Computed values

When At2ClLu (No. 160) is calculated with PET-MAD-S 1.6+D3(BJ) (machine-learned potential), the average volume per atom is 35.1 A^3/atom.
We ran PBEsol on BiSbO4 (bismuth antimonate) (No. 141) and found that its average volume per atom is 15.8 A^3/atom. In the lab, BiSbO4 (C2/c) shows a volume of 12.86 Å³/atom (293 K, diffraction).
We ran r²SCAN on CaZn2O3 (Immm) and found that its average volume per atom is 11.5 A^3/atom.
When C9H5N (No. 2) (+0.75% biaxial strain in the (001) plane) is calculated with r2SCAN+D3(BJ), the average volume per atom is 10.9 A^3/atom. In experiments on unstrained C9H5N (P-1), the volume is 11.28 Å³/atom (120 K, diffraction).
When Al4CuRu2 (No. 166) is calculated with SevenNet-0 (machine-learned potential), the average volume per atom is 14.0 A^3/atom.
When Cu4IrNi5 (No. 123) is calculated with PET-OMat-S (machine-learned potential), the average volume per atom is 11.6 A^3/atom.
We ran r²SCAN on indium β-alumina (Al11InO17) (+2% biaxial strain in the (10-10) plane) and found that its average volume per atom is 11.0 A^3/atom.
When In2S3 (Pnma) is calculated with MACE-MPA-0+D3(BJ) (machine-learned potential), the average volume per atom is 25.3 A^3/atom. Experiment gives In2S3 (R-3c) a volume of 21.83 Å³/atom (diffraction).
We ran MACE-MPA-0 (machine-learned potential) on Sr4Mg5La (P4/mmm) and found that its average volume per atom is 35.3 A^3/atom.
We ran MACE-MPA-0 (machine-learned potential) on Cu2FeSe4Si (No. 31) (remark: not the ground state) and found that its average volume per atom is 21.6 A^3/atom.
When S4Se6Sn3Ti2 (No. 156) is calculated with r2SCAN+D3(BJ), the average volume per atom is 23.4 A^3/atom.
When MnTe (manganese telluride) (No. 119) is calculated with SevenNet-0 (machine-learned potential) (remark: doubtful), the average volume per atom is 32.4 A^3/atom. Experiment gives MnTe (P63/mmc) a volume of 25.25 Å³/atom (diffraction).